Calculated properties

| Crystal | Space group | Method | Average volume per atom [Å^3/atom] | experiment |
|---|---|---|---|---|
| Nb3Sb | Pm-3n | PET-MAD-S 1.6 (machine-learned potential) | 18.5 | volume 18.19 Å³/atom (diffraction) |
| CHf4N | I4_1md, tetragonal | r2SCAN | 15.8 | - |
| ZrTa5Ru8Ga2 | P2/m | PBEsol | 15.1 | - |
| AlGaMgS3Te | P1, triclinic | HSE06 | 24.7 | - |
| La5NiTe2 | Pbam | PBEsol | 29.1 | - |
| Mg3IrCu | Cmcm | PET-OMat-S (machine-learned potential) | 16.6 | - |
| GaRhSe3 | P2_1/m, monoclinic | r2SCAN+D3(BJ) | 22.7 | - |
| Ag3Cu4 | Cm, monoclinic | EAM (force field) | 14.2 | - |
| Pt2TaW5 | P-4m2, tetragonal | PBEsol | 15.8 | - |
| AgCu7 | P2/m, monoclinic | HSE06 | 12.7 | - |
| PtS8Sn3 | P-3m1, trigonal | PET-MAD-S 1.6+D3(BJ) (machine-learned potential) | 21.7 | - |
| Ir3B2 | Fdd2 | r2SCAN+SOC | 11.9 | - |